Computed values

B3LYP gives Pb5SnS3Te3 (P3m1) (uniaxially strained by +2.4% along [0001]) a calculated minimum vertical band gap of 1.413 eV.

WC gives VNi3Se4 (P-42m) (+1% biaxial strain in the (001) plane) a D(E) averaged from about 0.2 eV below to about 0.2 eV above EF of 1.032 states/eV per atom.

HSE predicts that FePt2Ni (P4/mmm) (+6.75% shear strain between [110] and [001]) has a calculated bandgap energy of 0.00 eV.

BEEF-vdW gives Sn5Pb4Si (Cm) a D(E) averaged from about 0.2 eV below to about 0.2 eV above EF of 0.163 states/eV per atom.

SCAN gives cesium oxide (Pnnm) a formation enthalpy of -1.10 eV per atom. In the lab, Cs2O (R-3m) shows a formation enthalpy of -345.9 kJ/mol (298 K, thermochemical tables).

r²SCAN+rVV10 predicts that Au12In3Sn (P4/mmm) has a volume per atom of 18.2 Å³/atom.

HSE gives Mg4IrPtAl2 (P-6m2) (external pressure of 6 GPa) a calculated bandgap energy of 0.00 eV.

LAK gives wolframite InTaO4 (P2/c) (-3% uniaxial strain along [100], other dimensions held) (remark: doubtful) a mh* (harmonic average over directions) of 2.147 m0.

MACE-MPA-0 (machine-learned potential) predicts that CrIrGa (P3m1) has an incompressibility of 170 GPa.

r²SCAN predicts that Ag7Au2 (I4/mmm) (remark: doubtful) has a D(E) averaged from about 0.2 eV below to about 0.2 eV above EF of 0.223 states/eV per atom.

MS-B86bl predicts that Ti2Si (I4/mcm) has a volume per atom of 15.6 Å³/atom.

TPSS gives Ba2PbTe3 (P-3m1) (+2% biaxial strain in the (0001) plane) a mh* (harmonic average over directions) of 1.781 m0.

SCC-DFTB+LJ (tight binding) predicts that C24H16S2 (P21/c) (external pressure of 1 GPa) (remark: doubtful) has an electron effective mass of 5.08 m0.

BEEF-vdW predicts that Ta4Pd (I4/m) (remark: without LO-TO splitting) has a highest optical phonon frequency at Γ of 175 cm-1.

AM05 gives Hg5Se4Te (R3m) ((0001) plane strained biaxially by +3%, remaining dimensions unchanged) an energy relative to the unstrained structure of 17.85 meV/atom and an average in-plane stress (tensile positive) of 2.802 GPa.

rVV10 gives rhenium hexafluoride (R-3) a D(E) averaged from about 0.2 eV below to about 0.2 eV above EF of 1.028 states/eV per atom, a spin polarisation near the Fermi level of 99.94 % and a largest atomic spin magnetic moment of 0.543 Bohr magnetons.